Task: estimate the GW (G0W0@r2SCAN) result for ordered Hf0.2Ti0.8S2 [C2/m] (-1.6% biaxial strain in the (001) plane) (remark: doubtful).
Answer: calculated band gap 0.78 eV

Task: estimate the HSE result for ordered Sn0.25Si0.75O2 [Cmmm] (on the lattice of GeSi3O8).
Answer: calculated band gap 6.67 eV

Task: estimate the r2SCAN0 result for Ca2SSe [P4/mmm] (-1.5% biaxial strain in the (001) plane).
Answer: calculated band gap 4.11 eV

Task: estimate the HSE12s result for V2Rh3Ir3 [P-6m2].
Answer: calculated band gap 0.00 eV

Q: What does MS-PBEl give for GaAlO3 [R3m] (at 1 GPa)?
A: The calculated band gap is 2.99 eV.
Experiment gives GaAlO3 (alloy, R-3c) a band gap of 6.45 eV (film, XPS energy-loss onset).

Task: estimate the DD-RSH-CAM result for NaCa2AsO [P4/mmm] (on the lattice of NaCa2SbO).
Answer: calculated band gap 1.91 eV

Q: What does BEEF-vdW give for Nb3SnS7Se [P3m1]?
A: The calculated band gap is 0.00 eV.

Q: What does sX-LDA give for zircon-type LuPO4 (+1.5% uniaxial strain along [001])?
A: The calculated band gap is 7.65 eV.
In experiments on unstrained LuPO4 (I41/amd), the band gap is 8.3 eV.

Task: estimate the LDA result for wurtzite BeS [P63mc] (at 4 GPa).
Answer: calculated band gap 3.17 eV
In the lab, BeS (F-43m) at ambient pressure shows a band gap of 5.5 eV.

Task: estimate the B1WC result for ordered Cd0.5Zn0.5S0.75Se0.25 [R3m].
Answer: calculated band gap 2.10 eV

Task: estimate the HSE result for LaRuIrB2 [I-4m2].
Answer: calculated band gap 0.00 eV

Q: What does HSE give for NbMo3 [P42/mmc]?
A: The calculated band gap is 0.00 eV.